With DFT (PBEsol), we obtain for ordered Al₀.₅In₀.₅N (R3̄m) a V/N of 10 Å³ per atom. Calculations on cubic AgNbO₃ with DFT (PBEsol) yield an E_form of -1.9 eV per atom. With DFT (PBE), we obtain for AgPdAl₂ (Fm3̄m) a K0 of 127 GPa. Calculations on BaSrHf2O6 (P4/mmm) (+1.6% biaxial strain in the (001) plane) with MACE-MPA-0 (machine-learned potential) yield a V/N of 15 Å³ per atom. With DFT (PBEsol), we obtain for rodolicoite (FePO₄) (remark: not the ground state) a maximum spin magnetic moment on a single atom of 3.960 μ_B. In the lab, FePO4 (Pnma) shows an ordered moment of 4.15 μB (for Fe, at 2 K, by neutron diffraction, on a powder). With DFT (PBE), we obtain for WMoFeB2 (Cmmm) a computed VBM–CBM gap of 0.0 eV. Calculations on Zr (Ibam) with DFT (PBE) (remark: doubtful: it includes the strain energy of another functional's geometry) yield a structural energy difference ΔE relative to the bcc phase of -68.32 meV atom⁻¹. Calculations on InGaAlSb₃ (Imm2) with DFT (PBE) (remark: doubtful: it includes the strain energy of another functional's geometry) yield an energy relative to the Cm phase (form 1) of 1.24 meV atom⁻¹. With PET-OMat-S (machine-learned potential), we obtain for HfNbTi₂Si₄ (Pmmm) (-0.8% biaxial strain in the (100) plane) a V/N of 16 Å³ per atom. Calculations on PbSi₂Ge₃ (P3m1) (+2.25% biaxial strain in the (0001) plane, other dimensions held) with DFT (PBE) yield a density of states within about 0.2 eV of the Fermi energy of 0.136 states/eV per atom, a strain energy of 9.988 meV atom⁻¹ and an average in-plane stress (tensile positive) of 2.673 GPa. With MACE-MPA-0 (machine-learned potential), we obtain for Y₂ZrO₅ (Pnma) (+2% uniaxial strain along [001]) a strain energy of 2.244 meV atom⁻¹ and a uniaxial stress σ (positive in tension) of 2.431 GPa. Calculations on AuGaNBr (R3m) with DFT (PBEsol) yield an E_form of 0.2 eV per atom. Calculations on Ta₃FeS₆ (P6₃22) (-1.5% uniaxial strain along [0001]) with AM05 yield a density of states within about 0.4 eV of the Fermi energy of 0.377 states/eV per atom, a spin polarisation in the vicinity of the Fermi level of 0.43 % and a maximum spin magnetic moment on a single atom of 0.067 μ_B. Calculations on CuAl2 (Fm-3m) (on the lattice of PtAl2) with DFT (PBE) yield a density of states within about 0.2 eV of the Fermi energy of 0.311 states/eV per atom, a ⟨vF⟩ of 10.91 10⁵ m/s, a Hill shear modulus of 43.81 GPa, an aggregate Young's modulus Y (VRH) of 106.8 GPa, an elastic stiffness c11 of 108.0 GPa and an elastic stiffness c12 of 40.85 GPa. In the lab, unstrained CuAl2 (I4/mcm) shows a shear modulus of 41.4 GPa (4.2 K, ultrasonic pulse-echo). In the lab, unstrained CuAl2 (theta phase, I4/mcm) shows a Young's modulus of 109.9 GPa (4.2 K, pulse-echo-overlap ultrasound). With r2SCAN meta-GGA, we obtain for Li₂CdMn₃O₈ (R3̄m) (remark: doubtful: it includes the strain energy of another functional's geometry) an E_form of -2.0 eV per atom. Calculations on PbSnSbBi (R3m) with r2SCAN meta-GGA yield a density of states within about 0.2 eV of the Fermi energy of 0.500 states/eV per atom and a ⟨vF⟩ of 6.773 10⁵ m/s. Calculations on ordered GeS₀.₅Se₀.₅ (Pmn2₁) with rev-vdW-DF2 (remark: without LO-TO splitting) yield an ω_max(Γ) of 291 cm-1. With r2SCAN meta-GGA, we obtain for MnSi₂O₅ (C2/c) (spins ferromagnetic) a maximum spin magnetic moment on a single atom of 4.105 μ_B. Calculations on Sr2RuZrO6 (I4/m) with MACE-MPA-0 (machine-learned potential) yield an E_form of -2.7 eV per atom. With MACE-MPA-0+D3(BJ) (machine-learned potential), we obtain for BaPbHf₂O₆ (Cm) a minimum optical phonon frequency ω_min at the Γ point (imaginary modes negative) of -26.90 cm-1. With optB88-vdW, we obtain for YNbO₄ (P4̄m2) an E_form of -3.3 eV per atom. Calculations on MgCdSe2 (P3m1) with DFT (PBEsol) yield a computed lowest direct band-gap energy E_dir of 1.172 eV. With DFT (PBE), we obtain for GeHfCSn (R3m) a density of states within about 0.2 eV of the Fermi energy of 0.476 states/eV per atom. Calculations on NaLiNb₂O₆ (R3) (+3% uniaxial strain along [0001]) with DFT-LDA yield a mh* (harmonic average over directions) of 2.761 m0. Calculations on MnVO3 (R-3) with SevenNet-0 (machine-learned potential) yield a V/N of 11 Å³ per atom. With DFT (PBEsol), we obtain for RuIrGeSi (P4mm) a V/N of 13 Å³ per atom. Calculations on cubic SrTiO₃ (Pm3̄m) (+1.5% biaxial strain in the (001) plane) with DFT (PBE) yield a computed VBM–CBM gap of 1.7 eV. When unstrained SrTiO3 (Pm-3m) is measured, the band gap is 3.2 eV (powder, photoelectrochemical photocurrent spectrum). Calculations on In2GeSiO7 (Cm) with DFT (PBEsol) yield a V/N of 12 Å³ per atom. With LDA+U, we obtain for AuAlTi₂O₆ (Pmm2) (at 15 GPa) (remark: doubtful) a mh* (harmonic average over directions) of 1.740 m0. With PET-OMat-S+D3(BJ) (machine-learned potential), we obtain for Al2AsSb (P3m1) a minimum optical phonon frequency ω_min at the Γ point (imaginary modes negative) of 52.67 cm-1. Calculations on Ge₂Si₉C (P3m1) (-0.8% biaxial strain in the (0001) plane) with DFT (PBEsol) yield a computed VBM–CBM gap of 0.0 eV. With r2SCAN meta-GGA, we obtain for SnO₂ (P4₂/nmc) a density of 7.318 g/cc, a mean nearest-neighbor separation of 2.018 Å, a cell parameter a of 3.549 Å, a c of 5.429 Å and a mean distance between the tin site and the 4 closest atoms of 2.018 Å. Experiment gives SnO2 (P42/mnm) a density of 6.95 g/cm³ (298 K).